Simulation summary

When ordered Mg0.5Zn0.5O [P3m1] is calculated with revPBE, the calculated Eg^dir is 1.811 eV. As measured, Mg0.5Zn0.5O (alloy, P63mc) has a band gap of 4.5 eV (film). We ran DFT (PBEsol) on Cd substituting for Sc in YScGaN3 [P3m1] (1 in 4) and found that its energy of substitution is 6.18 eV. When a neutral S vacancy (site 4 of 6) in Cd2HgS3 [P3m1] (36-atom cell, from the pure elements) is calculated with PBE+D4 (remark: doubtful: it includes the strain energy of another functional's geometry), the formation energy E_f is 1.91 eV. We ran MACE-MPA-0 (machine-learned potential) on iron scandium indium sulfide (FeScInS4) [Imma] and found that its bulk modulus K is 77 GPa. We ran DFT-LDA on a (11-20)-oriented surface of tungsten molybdenum carbide (WMo2C3) [P-6m2] (8.6 Å film) and found that its mean density of states in a window of roughly ±0.2 eV centred on EF is 0.421 states/eV per atom. When a film, in (110) orientation, of thallium(I) iodide (TlI) (about 15 Å thick, with Rb for the outermost Tl) is calculated with DFT-LDA, the VBM depth below vacuum is 4.70 eV. We ran revPBE on a (11-20)-oriented θ-tantalum mononitride surface [P-6m2] (10.2 Å film) (remark: doubtful: it includes the strain energy of another functional's geometry) and found that its surface energy is 2.93 J m-2. We ran PET-OMat-S (machine-learned potential) on SnPbGe6Te8 [Cm] and found that its polycrystalline shear wave velocity is 1.696 km/s and its elastic Debye temperature θD is 180.6 K.